{"formula": "IrBaK2O4", "sg": "I-4m2, #119", "case": "ε_biax = +1% in the (001) plane", "xc": "MACE-MPA-0 (machine-learned potential)", "energy relative to the unstrained cell [meV/atom]": 1.505, "mean in-plane stress, positive in tension [GPa]": 1.296}
{"formula": "HgPt2Ca2", "sg": "Immm, #71", "case": "in the Ca2Pt2Zn lattice", "xc": "r²SCAN", "calculated band gap [eV]": 0.00}
{"formula": "L10 FeNi", "sg": "P4/mmm, #123", "experiment": "Fe0.5Ni0.5 (alloy, Fm-3m): ordered moment 2.54 μB (single crystal, for Fe, 300 K, disordered, neutron scattering)", "xc": "LDA", "density of states within about 0.2 eV of the Fermi level [states/eV per atom]": 0.711, "mean Fermi velocity [10⁵ m/s]": 4.160, "spin polarisation near the Fermi level [%]": -18.72, "largest spin moment on one atom [μB]": 2.409}
{"formula": "C2H7N3O2", "sg": "P-1, #2", "xc": "rVV10", "remark": "doubtful", "hole mass (harmonic mean over directions) [m_e]": 3.944}
{"formula": "TiSn3S7Se", "sg": "R3m", "case": "+2% uniaxial strain along [0001]", "xc": "HSE", "remark": "doubtful: the k-points may have missed a band edge, or a crossing of bands", "hole mass (harmonic mean over directions) [m_e]": 1.322}
{"formula": "Na2CdGeSe3Te", "sg": "Cm", "xc": "GW (G0W0@r2SCAN)", "calculated smallest direct gap [eV]": 2.163}
{"formula": "C4H16Cl6N2Pt", "sg": "Immm, #71", "case": "uniaxially strained by -0.8% along [100]", "xc": "r2SCAN+rVV10", "calculated smallest direct gap [eV]": 2.427}
{"formula": "NbSn4", "sg": "I-42m", "xc": "PET-OMat-S (machine-learned potential)", "shear modulus (Hill average) [GPa]": 26.99, "Young's modulus (Hill average) [GPa]": 71.08, "elastic constant C11 [GPa]": 77.53, "elastic constant C12 [GPa]": 49.27, "elastic constant C13 [GPa]": 56.87, "elastic constant C33 [GPa]": 117.6}
{"formula": "TiMn2ZnO6", "sg": "R3, #146", "xc": "r²SCAN", "volume [Å³/atom]": 10.2}
{"formula": "Ga3CuPd4La2", "sg": "P-4m2, #115", "xc": "GGA-PBEsol", "lattice constant a [Å]": 4.254, "lattice constant c [Å]": 10.37, "density [g/cm³]": 8.635, "mean distance to the nearest neighbour [Å]": 2.644}
{"formula": "VCdF6", "sg": "Fm-3m, #225", "case": "alternating spin-up and spin-down (111) planes", "xc": "r²SCAN", "remark": "doubtful: it includes the strain energy of another functional's geometry", "energy relative to the ferromagnetic start [meV per V atom]": -72.35}
{"formula": "PdZrGe2", "sg": "P4/nmm, #129", "case": "in the ZrCoGe2 lattice", "xc": "r²SCAN", "density of states within about 0.2 eV of the Fermi level [states/eV per atom]": 0.464}
{"formula": "hexalithium uranate (Li6UO6)", "sg": "R-3m, #166", "case": "(0001) in-plane biaxial strain of +3%, no out-of-plane cell relaxation", "xc": "DSH", "calculated smallest direct gap [eV]": 6.477}
{"formula": "C5FeO5", "sg": "C2/c, #15", "case": "pressurized to 2 GPa", "xc": "rVV10", "remark": "doubtful", "hole mass (harmonic mean over directions) [m_e]": 5.202}
{"formula": "Ga2Sc3N5", "sg": "I-4m2, #119", "case": "ε_biax = -2.4% in the (001) plane", "xc": "r²SCAN", "calculated smallest direct gap [eV]": 2.227}
{"formula": "Ga5FeTa", "sg": "P4/mmm, #123", "case": "ε_biax = -2.25% in the (001) plane", "xc": "rSCAN", "volume [Å³/atom]": 14.8}
{"formula": "lanthanum diselenide (LaSe2)", "sg": "Pma2, #28", "experiment": "LaSe2 (P21/c): band gap 1.06 eV (film, optical transmission)", "xc": "GGA-PBEsol", "calculated band gap [eV]": 0.00}
{"formula": "Nb3SnS5Se3", "sg": "P3m1", "xc": "rev-vdW-DF2", "density of states within about 0.4 eV of the Fermi level [states/eV per atom]": 0.512}
{"formula": "BiTeS", "sg": "C2/m", "xc": "PET-OMAD-S (machine-learned potential)", "remark": "without LO-TO splitting", "highest zone-center phonon frequency [cm-1]": 202}
{"formula": "AgMnAuAsTe4", "sg": "I-4", "xc": "BEEF-vdW", "formation energy [eV/atom]": -0.02}
{"formula": "CdMgRb2F6", "sg": "Fm-3m, #225", "xc": "SevenNet-l3i5+D3(BJ) (machine-learned potential)", "longitudinal speed of sound in a polycrystal [km/s]": 4.919, "transverse speed of sound in a polycrystal [km/s]": 2.695, "elastic Debye temperature [K]": 358.5}
{"formula": "InPd4Cu", "sg": "Cmmm, #65", "xc": "PET-OMat-S (machine-learned potential)", "lowest optical phonon at the zone centre (negative if imaginary) [cm⁻¹]": 105.2}
{"formula": "GaAl4N2P3", "sg": "R3m", "case": "-1.6% biaxial strain in the (10-10) plane", "xc": "r²SCAN", "energy relative to the unstrained cell [meV/atom]": 6.201, "mean in-plane stress, positive in tension [GPa]": -3.785}
{"formula": "CuV2O6", "sg": "P-1", "case": "-2.4% biaxial strain in the (001) plane", "experiment": "unstrained CuV2O6 (triclinic, P-1): ordered moment 0.7 μB (for Cu, 0 K, powder neutron diffraction with NMR extrapolation)", "xc": "PBEsol+U", "largest spin moment on one atom [μB]": 0.678}